MACE-MPA-0 (machine-learned potential) run on orthorhombic RuWCN (Pmm2, no. 25) finished: formation energy = 0.14 eV per atom
PBE+D3(BJ) run on trigonal InGa₃Se₄ (P3m1, no. 156) finished: unit-cell parameter a = 3.833 Å, lattice parameter c = 16.06 Å, density = 5.200 g/cm³, ⟨dNN⟩ = 2.514 Å, shortest Ga nearest-neighbour distance = 2.446 Å, first-shell Ga bond distance (max.) = 2.619 Å
PBEsol run on orthorhombic Pb₂ZrTiO₆ (lead zirconate titanate 50/50) (Pmm2, no. 25) (remark: doubtful) finished: lowest zone-centre optic mode frequency (negative when imaginary) = 15.88 cm-1
PET-OMat-S (machine-learned potential) run on trigonal Ti₂Mo₅CrN₈ (P3m1, no. 156), (0001)-plane biaxial strain: +2% finished: energy difference ΔE with respect to the unstrained lattice = 13.63 meV/atom, average in-plane normal stress (+ tensile, − compressive) = 10.70 GPa
PBEsol run on BaPbZr2O6 (I4mm), +1% uniaxial strain along [100] finished: volume per atom = 14.7 Å³ per atom
r²SCAN run on monoclinic AgNiCrO₄ (P2₁/m, no. 11) finished: maximum site-projected spin moment = 1.640 μB
PBEsol run on orthorhombic Ru₃Ir₅ (Amm2, no. 38), (001)-plane biaxial strain: +2.4%, cell clamped out of plane finished: energy difference ΔE with respect to the unstrained lattice = 40.69 meV/atom, average in-plane normal stress (+ tensile, − compressive) = 18.71 GPa
TPSS run on rhombohedral CdHgSeTe (R3m, no. 160) (remark: doubtful: it includes the strain energy of another functional's geometry) finished: formation energy = -0.30 eV per atom
WC run on spinel cobalt orthogermanate finished: near-Fermi-level density of states (DOS, window half-width ≈ 0.4 eV) = 0.624 states/eV per atom, spin polarization around the Fermi energy = -97.50 %, maximum site-projected spin moment = 2.535 μB; vs experiment: ordered moment 3 μB (spinel, slightly tetragonal below the Neel temperature, for Co)
r²SCAN run on Cu3Au-type MnPd₃ finished: net magnetic moment μ = 1.22 μB per atom
GFN1-xTB (tight binding) run on rhombohedral SnPbSi₆ (R3m, no. 160) (remark: without LO-TO splitting) finished: top zone-centre optical mode = 440 cm-1
GFN1-xTB (tight binding) run on dhcp palladium (P6₃/mmc, no. 194), (0001)-plane biaxial strain: +3% finished: volume per atom = 16.1 Å³ per atom; vs experiment: unstrained Pd (Fm-3m): volume 14.75 Å³/atom (diffraction)
PBEsol run on Pb3Si3N8 (R3) (remark: doubtful: the gap is so narrow that the bands may be inverted) finished: hole conductivity effective mass (directional harmonic mean) = 1.328 mₑ
PBEsol run on cubic Fe (elemental iron) (Fm3̄m, no. 225) (remark: doubtful) finished: elastic stiffness constant C44 = 263.1 GPa, polycrystalline Poisson's ratio ν (Hill average) = 0.252, longitudinal wave speed cL in a polycrystal = 7.834 km/s, polycrystalline shear wave velocity = 4.511 km/s, θD from elastic constants = 692.1 K; vs experiment: Fe (Im-3m): longitudinal speed of sound 6 km/s (298 K, isotropic average from elastic moduli), transverse speed of sound 3.2 km/s (isotropic average); Fe (phase not stated): Debye temperature 470 K (low-temperature limit, approximate); Fe (α, Im-3m): Poisson's ratio 0.28 (293 K)
PBE run on trigonal YVZr₂ (P3m1, no. 156) finished: near-Fermi-level density of states (DOS, window half-width ≈ 0.4 eV) = 1.304 states/eV per atom, spin polarization around the Fermi energy = -1.62 %, maximum site-projected spin moment = 1.287 μB
PBEsol+U run on MnFeP2O6 (Cm) finished: maximum site-projected spin moment = 4.637 μB